Simulation summary

Formula & Symmetry & Method & Volume [Å³/atom] & lab value \\
\hline
ordered PbTe0.5S0.5 & P4/mmm, #123 & revTPSS & 31 & - \\
ordered Sn0.125Ge0.25Si0.625 & Amm2, #38 & PET-OMat-S (machine-learned potential) & 23 & - \\
FeNiSn2 & P6/mmm, #191 & MACE-MPA-0 (machine-learned potential) & 18 & - \\
Sn8Se3S5 & Cm & rev-vdW-DF2 & 26 & - \\
RuPdGe2 & P21, #4 & PBE & 15 & - \\
fluorite-type cobalt disilicide & Fm-3m, #225 & PET-OMat-S (machine-learned potential) & 13 & volume = 12.87 Å³/atom (diffraction) \\
CoAg & R-3m & PBE & 15 & - \\
MnZn & Pm-3m, #221 & PBEsol & 13 & volume = 14.47 Å³/atom (diffraction) \\
ZrTiO4 & P21/m & PBEsol & 19 & - \\
PtNiAl3 & P3m1, #156 & r2SCAN & 15 & - \\
scandium orthoaluminate & R3c, #161 & PBE & 10 & ScAlO3 (Pnma): volume = 9.30 Å³/atom (293 K, diffraction) \\
ordered W0.5Mo0.5Si2 & Cmme, #67 & PET-MAD-S 1.6 (machine-learned potential) & 13 & - \\
Zn12SeSTe10 & P1 & Stillinger-Weber (force field) & 27 & - \\
alpha-disodium disulfide & - & PBE & 23 & NaS (R-3m): volume = 26.23 Å³/atom (diffraction) \\
1T-stannic selenide & P-3m1, #164 & PET-OMat-S+D3(BJ) (machine-learned potential) & 26 & volume = 25.73 Å³/atom (diffraction) \\
CuInAl & F-43m, #216 & PBE & 19 & - \\